Calculated properties

Formula, Symmetry, Case, Method, Remark, Result, measured
AlGaZnS₄, I4̄, +1.2% biaxial strain in the (001) plane, DFT (r2SCAN), -, a-axis lattice constant 5.366 Å; lattice parameter c 10.26 Å; theoretical density 3.264 g/cm3; mean nearest-neighbor separation 2.281 Å; shortest bond length from Zn to its first coordination sphere 2.351 Å; longest Zn–X distance (X = first-shell neighbor) 2.351 Å, -
C₅H₈NO₃PSe, P2₁/c, -, DD-RSH-CAM, -, calculated min. direct gap 5.201 eV, -
WIrNi4, F-43m, -1.5% biaxial strain in the (001) plane, PBEsol+DMFT, -, calculated energy gap 0.0 eV, -
ZnAu₆Nb, P4/mmm, -, hybrid DFT (HSE06), -, ΔHf 0.0 eV/atom, -
Pt₂Co₃Fe₃, Pmm2, -, DFT-PBEsol, -, magnetic moment 1.8 μB per atom, -
As₂WTe₃, P3̄m1, -, DFT (LDA), -, calculated energy gap 0.0 eV, -
Ta4Cr2C3, P3m1, -, TASK, "doubtful: the average over energy may be far from the value at the Fermi level itself, and can even change the other way", average DOS within approximately ±0.2 eV of the Fermi level 0.366 states/eV per atom, -
Cs₂GeBr₄, I4/mmm, -, DFT-PBEsol, -, mean atomic volume 38 Å^3/atom, -
SnIn₃Pd₂Cu₂, Pmm2, -, DFT-PBEsol, -, mean atomic volume 18 Å^3/atom, -
HfSiO₄, Cmmm, -, DFT (LDA), -, mean atomic volume 10 Å^3/atom, HfSiO4 (I41/amd): volume 10.73 Å³/atom (diffraction)
W₂Ti₂SSe₇, P3m1, -, GFN1-xTB (tight binding), doubtful: it relaxed to a cell whose proportions differ from the given one's by over 8%, mean atomic volume 18 Å^3/atom, -
CuCo₃Nb₈, C222, -, PET-OMat-S (machine-learned potential), -, ΔHf -0.1 eV/atom, -